Calculated properties

AlGaIn2P3Sb [#8], +1% biaxial strain in the (001) plane
functional: HSE06
remark: without LO-TO splitting
highest Γ-point phonon frequency: 381 cm⁻¹

Al2AsSb [R3m], +1% uniaxial strain along [11-20]
functional: LAK
calculated minimum direct energy gap: 0.936 eV

SnLaO [#129]
functional: r²SCAN
density of states within about 0.2 eV of the Fermi energy: 0.227 states/eV per atom
Drude plasma energy ħω_p averaged over directions: 4.435 eV
intraband plasma frequency ωp (E ∥ ab): 5.370 eV
Drude plasma frequency for light polarized along c: 1.149 eV
mean ρ0 × λ over crystal directions: 25.39 10⁻¹⁶ Ω m²
ab-plane ρ × λ: 17.96 10⁻¹⁶ Ω m²

Sn4MgSe5 [#166], +1% biaxial strain in the (0001) plane
functional: HSE06
density of states within about 0.2 eV of the Fermi energy: 0.008 states/eV per atom
E_strain: 1.323 meV/atom
mean in-plane stress (negative in compression): 0.823 GPa

Ga2Cs2Br5Cl [#1]
functional: PBEsol
static dielectric constant: 6.2

RhV4 [#12]
functional: PBEsol
bulk modulus K: 226 GPa

rock-salt ZnO
functional: r2SCAN+D3(BJ)
cell volume per atom: 9.6 Å^3/atom
experiment: ZnO (P63mc): volume = 11.80 Å³/atom (diffraction)

Sn2Ge3Se2Te2S [Cm]
functional: r²SCAN
cell volume per atom: 27.2 Å^3/atom

InTaHf2C [#123]
functional: SG4
lowest Γ-point phonon frequency excluding acoustic modes (imaginary reported as negative): 91.32 cm⁻¹

ZnAg2SiS3Se [#8], on the lattice of Ag2CdSiS3Se
functional: PBEsol
calculated VBM–CBM gap: 0.62 eV

Cu5Pb [R32]
functional: SevenNet-0 (machine-learned potential)
lowest Γ-point phonon frequency excluding acoustic modes (imaginary reported as negative): -46.25 cm⁻¹

Cu2Ni3Ba [#191]
functional: PBEsol+DMFT
largest long-lived d-shell local moment in the paramagnetic state: 0.204 μ_B
largest equal-time local magnetic moment of any d shell: 0.966 μ_B
effective mass enhancement: 1.875

Mn2YGeSi [#107]
functional: r²SCAN
density of states within about 0.2 eV of the Fermi energy: 0.578 states/eV per atom
electron spin polarization in an energy window around EF: -18.28 %
largest local spin magnetic moment μ_spin: 2.627 μ_B

CdPb6Se7 [#139]
functional: mBEEF
ΔHf: -0.52 eV per atom

HfLaN2 [#166]
functional: LDA
density of states within about 0.2 eV of the Fermi energy: 0.262 states/eV per atom
average Fermi velocity: 7.238 10⁵ m/s

Mo2N [#166]
functional: PBEsol
density of states within about 0.2 eV of the Fermi energy: 0.566 states/eV per atom
average Fermi velocity: 4.131 10⁵ m/s

CdCaBaO3 [#63]
functional: r2SCAN0
calculated VBM–CBM gap: 4.48 eV

AlSc2N3 [#71], at 4 GPa
functional: r²SCAN
cell volume per atom: 10.3 Å^3/atom

GaInAg2Se2Te2 [#5], +3% biaxial strain in the (001) plane
functional: PBEsol
lowest Γ-point phonon frequency excluding acoustic modes (imaginary reported as negative): 26.88 cm⁻¹

NbTiN [#129]
functional: vdW-DF3-opt2
cell volume per atom: 12.7 Å^3/atom

IrSb [P63/mmc]
functional: HSE06
lowest Γ-point phonon frequency excluding acoustic modes (imaginary reported as negative): 54.40 cm⁻¹

MgRh5 [#65]
functional: r2SCAN+SOC
cell volume per atom: 14.1 Å^3/atom

C49 TiSi2
functional: HSE06
cell volume per atom: 14.0 Å^3/atom
experiment: TiSi2 (Fddd): volume = 14.14 Å³/atom (diffraction)

Nb3V2Cr [Cmmm]
functional: r2SCAN-L
density of states within about 0.4 eV of the Fermi energy: 1.442 states/eV per atom